Q: What does LDA give for Zn<sub>3</sub>BiPAs<sub>2</sub> (#187)?
A: The volume is 25 Å^3/atom.

Task: estimate the SevenNet-0 (machine-learned potential) result for NaAu<sub>4</sub>Sb<sub>2</sub> (#166).
Answer: volume 23 Å^3/atom

Q: What does GFN1-xTB (tight binding) give for SiSn (#119)?
A: The volume is 27 Å^3/atom.

Q: What does PBEsol give for ZnTa<sub>2</sub>O<sub>6</sub> (#12) (at p = 10 GPa)?
A: The volume is 11 Å^3/atom.
When ZnTa2O6 (Pbcn) at ambient pressure is measured, the volume is 11.32 Å³/atom (diffraction).

Q: What does PBEsol give for ZnCdSn<sub>2</sub>O<sub>6</sub> (#146)?
A: The volume is 12 Å^3/atom.

Q: What does PET-OMat-S (machine-learned potential) give for NiCo2Al6 (P4/mmm) (at 4 GPa)?
A: The volume is 15 Å^3/atom.

Q: What does PBE give for Ag3AsS3 (R3c) (-1.2% biaxial strain in the (0001) plane)?
A: The volume is 23 Å^3/atom.
Experiment gives unstrained Ag3AsS3 (R3c) a volume of 20.98 Å³/atom (diffraction).

Q: What does r2SCAN give for wurtzite InAs (#186)?
A: The volume is 28 Å^3/atom.
Experiment gives InAs (F-43m) a volume of 27.79 Å³/atom (diffraction).

Task: estimate the LDA result for Li<sub>2</sub>PdAl (#216).
Answer: volume 13 Å^3/atom
Experimentally, it has a volume of 13.72 Å³/atom (diffraction).

Task: estimate the MACE-MPA-0 (machine-learned potential) result for ScHf<sub>2</sub>Nb (#25) (+0.75% equibiaxial strain in (001)).
Answer: volume 22 Å^3/atom

Task: estimate the PBEsol result for anti-K2NiF4-type Ca<sub>4</sub>Bi<sub>2</sub>O.
Answer: volume 26 Å^3/atom

Q: What does r2SCAN give for MgCr<sub>2</sub>O<sub>4</sub> (#141) (+3% equibiaxial strain in (001))?
A: The volume is 11 Å^3/atom.
As measured, unstrained MgCr2O4 (I41/amd) has a volume of 10.31 Å³/atom (diffraction).

Task: estimate the PBEsol result for Ga<sub>5</sub>AlP<sub>6</sub> (#8).
Answer: volume 21 Å^3/atom

Q: What does PBE+D3(BJ) give for CdSe (#154)?
A: The volume is 24 Å^3/atom.
As measured, CdSe (P63mc) has a volume of 28.05 Å³/atom (diffraction).

Q: What does LDA give for Hg<sub>2</sub>SeTe (#160) (+3% equibiaxial strain in (10-10))?
A: The volume is 32 Å^3/atom.

Task: estimate the PET-OMat-S (machine-learned potential) result for ZrMoN<sub>2</sub> (#187).
Answer: volume 13 Å^3/atom

Q: What does PET-OMat-S (machine-learned potential) give for cubic WO<sub>3</sub> (-1.5% equibiaxial strain in (001))?
A: The volume is 14 Å^3/atom.
Experimentally, unstrained WO3 (P21/c) has a volume of 13.22 Å³/atom (diffraction).

Task: estimate the r2SCAN result for LaLuO<sub>3</sub> (#156).
Answer: volume 15 Å^3/atom

Task: estimate the PBEsol result for ZrNb5N6 (R32) (+4.5% biaxial strain in the (10-10) plane).
Answer: volume 11 Å^3/atom

Task: estimate the PBE result for Hf3SnO8 (P-4m2).
Answer: volume 11 Å^3/atom

Task: estimate the PBEsol result for SrCa6Cd (P4/mmm) (+1.6% biaxial strain in the (001) plane).
Answer: volume 38 Å^3/atom

Q: What does r2SCAN give for Hf<sub>4</sub>ZrNbN<sub>6</sub> (#156) (+3% equibiaxial strain in (0001))?
A: The volume is 12 Å^3/atom.

Q: What does PBE+D3 give for GaAl<sub>3</sub>N<sub>4</sub> (#8) (-0.5% equibiaxial strain in (001))?
A: The volume is 11 Å^3/atom.

Q: What does PBE give for NbVC<sub>2</sub> (#166)?
A: The volume is 10 Å^3/atom.

Q: What does PBE give for Zn<sub>3</sub>P<sub>2</sub>O<sub>8</sub> (#15) (uniaxial strain ε = +1.2% along [001])?
A: The volume is 14 Å^3/atom.
When unstrained Zn3P2O8 (C2/c) is measured, the volume is 12.80 Å³/atom (diffraction).

Task: estimate the EAM (force field) result for PdFe (#221) (remark: not the ground state).
Answer: volume 13 Å^3/atom

Q: What does SevenNet-0 (machine-learned potential) give for CdZnSSe (P3m1)?
A: The volume is 25 Å^3/atom.

Task: estimate the PBEsol result for Au<sub>3</sub>In<sub>5</sub>Sn<sub>3</sub>Sb (#38) (-0.75% equibiaxial strain in (001)).
Answer: volume 25 Å^3/atom

Task: estimate the PET-OMat-S (machine-learned potential) result for SnGe<sub>3</sub> (#156) (+1.6% equibiaxial strain in (0001)).
Answer: volume 28 Å^3/atom

Q: What does PBE give for NiAl (#166) (+4.5% equibiaxial strain in (0001))?
A: The volume is 13 Å^3/atom.
As measured, unstrained NiAl (Pm-3m) has a volume of 11.96 Å³/atom (diffraction).

Q: What does SevenNet-0 (machine-learned potential) give for Ni2CuSn (R3m) (-1% biaxial strain in the (0001) plane)?
A: The volume is 13 Å^3/atom.
Measurements on unstrained Ni2CuSn (Fm-3m) find a volume of 13.05 Å³/atom (diffraction).

Task: estimate the PET-OMAD-S (machine-learned potential) result for YGa<sub>2</sub>Al<sub>3</sub>N<sub>6</sub> (#156) (+2% equibiaxial strain in (11-20)).
Answer: volume 12 Å^3/atom